At the r2SCAN level, AgAuGeSe3 (space group Cc) shows an E$_{form}$ of -0.23 eV/atom. At the r2SCAN level, HoIr$_{3}$B$_{2}$ (space group P6/mmm) shows a ρ$_{ph}$(300 K) along the most conductive axis of 30.40 μΩ·cm. At the r2SCAN level, Cu3Au-type TiZn$_{3}$ shows a shear modulus μ of 47 GPa and a Young's modulus of 124 GPa. At the r²SCAN+rVV10 level, InF$_{2}$ (space group Fm$\bar{3}$m) shows an incompressibility of 99 GPa. At the PBEsol level, TlPbTa$_{3}$TeO$_{10}$F$_{2}$ (space group P2$_{1}$2$_{1}$2$_{1}$) (temperature: 300) shows a κ$_{L}$ along the c axis at room temperature from the phonon BTE with PBEsol of 0.77 W/m-K. At the HSEsol level, In2SeS (space group R3m) shows an average volume per atom of 27.9 Å^3/atom. At the Meep, on r²SCAN+rVV10 with the gap of HSE06 level, RbInTe$_{2}$ (space group I4/mcm) shows an extinction ratio of the wire-grid polariser at a wavelength of 248 nm of 39.4 dB and a 248 nm transmittance as a wire-grid polarizer of 42 %. According to Meep, on r²SCAN+rVV10, AgTaTe$_{2}$ (space group P6$_{3}$mc) has an extinction ratio of the wire-grid polariser at a wavelength of 365 nm of 24.4 dB and a 365 nm transmittance as a wire-grid polarizer of 67 %. According to r²SCAN+rVV10, InSiPS (space group Pmn2$_{1}$) has an E$_{form}$ of -0.34 eV/atom. According to r2SCAN, ZnHfN$_{2}$ (space group Pna2$_{1}$) has a hydrostatic charge constant (d$_{h}$) of 4.8 pC/N, an algebraically smallest principal piezoelectric strain constant under a polar-axis field of -8.8 pC/N, a max. piezoelectric shear coefficient d$_{shear}$ of 22.9 pC/N and a max. thickness-shear k² of 14.1 %. According to r²SCAN+rVV10, the (001) surface plane of InAl$_{4}$N$_{5}$ (space group P2$_{1}$) has a surface energy σ of 2.38 J/m^2. At the PBEsol level, Mg$_{6}$Pd$_{3}$Sn (space group P4/mmm) shows an average volume per atom of 18.5 Å^3/atom. According to HSE06, Ba$_{5}$SrTe$_{2}$O$_{12}$ (space group I4$_{1}$/a) has a calculated band gap E$_{g}$ of 5.36 eV. According to r2SCAN, LiY$_{3}$S$_{4}$ (space group Pm$\bar{3}$m) has an optical transmission window width above the lowest-energy plasmon of 1.91 eV, a hyperbolic bandwidth of 0.00 eV, a C* of 61, a L* value of 55, an a* of 30 and a b* of 53. According to HSE06, layered perovskite Ca$_{2}$Nb$_{2}$O$_{7}$ (space group P2$_{1}$) has a calculated band gap E$_{g}$ of 4.61 eV. In experiments on Ca2Nb2O7 (phase not stated), the band gap is 4.3 eV (powder). According to r²SCAN+U, Nd4NiMn3O12 (space group P-1) has a shear modulus μ of 77 GPa and a Young's modulus of 202 GPa. At the r2SCAN level, Sc$_{18}$C$_{2}$O$_{6}$N$_{9}$H (space group Pmmm) shows an average volume per atom of 11.4 Å^3/atom. According to r²SCAN+rVV10, BaSbF$_{5}$ (space group Pbcm) has an average volume per atom of 16.9 Å^3/atom. As measured, BaSbF5 (Pbcm) has a volume of 17.44 Å³/atom (diffraction). According to r2SCAN, the (10$\bar{1}$4) surface plane of Sr$_{3}$Al$_{2}$O$_{6}$ (space group R$\bar{3}$c) has a surface energy σ of 1.24 J/m^2. At the r2SCAN level, Mg6GeO8 (space group Fm-3m) (temperature: 300) shows a c-axis κ$_{lat}$ at room temperature from first-principles Boltzmann transport (r²SCAN) of 14.93 W/m-K and a lattice thermal conductivity enhancement on isotopic purification at room temperature (r2SCAN) of 2.9 %. According to r2SCAN, LaBiAl$_{2}$S$_{6}$ (space group Pmn2$_{1}$) has a crystallographic density D$_{x}$ of 4.35 g/cm^3, an energy relative to the most stable decomposition products of 78 meV atom⁻¹ and a cohesive energy of 4.42 eV/atom. According to r²SCAN+rVV10, the (150) surface plane of Dy$_{9}$S$_{8}$F$_{11}$ (space group C2/m) has a surface energy σ of 1.00 J/m^2. At the r2SCAN level, Li2Ti3Pd2AuIn2Al (space group I-4m2) shows a shear modulus μ of 60 GPa and a Young's modulus of 155 GPa. According to r2SCAN, CoGa2S4 (space group I-4) has a total magnetic moment per atom of 0.00 μ_B/atom.